First-principles data

| Compound | Space group | observed | Theory | V/N [Å3/atom] |
|---|---|---|---|---|
| tetragonal RbCsClBr | P4/mmm | - | LDA | 38.2 |
| γ-tin difluoride | - | SnF2 (P212121): volume = 18.11 Å³/atom (diffraction) | GGA-PBEsol | 17.4 |
| orthorhombic Ca3GeO | Imma | Ca3GeO (Pm-3m): volume = 21.14 Å³/atom (diffraction) | SevenNet-0 (machine-learned potential) | 21.4 |
| rhombohedral ordered GaTe0.5Se0.5 | R3m | - | PET-OMat-S+D3(BJ) (machine-learned potential) | 27.2 |
| orthorhombic In6AuCuNi4 | Immm | - | GGA-PBE | 18.8 |
| B2 YAu | Pm-3m | volume = 22.54 Å³/atom (diffraction) | r²SCAN | 23.1 |
| trigonal Zn3SSe2 | P3m1 | - | PET-MAD-S 1.6 (machine-learned potential) | 21.7 |
| tetragonal strontium titanium trioxide | - | volume = 11.84 Å³/atom (diffraction) | GGA-PBEsol | 11.8 |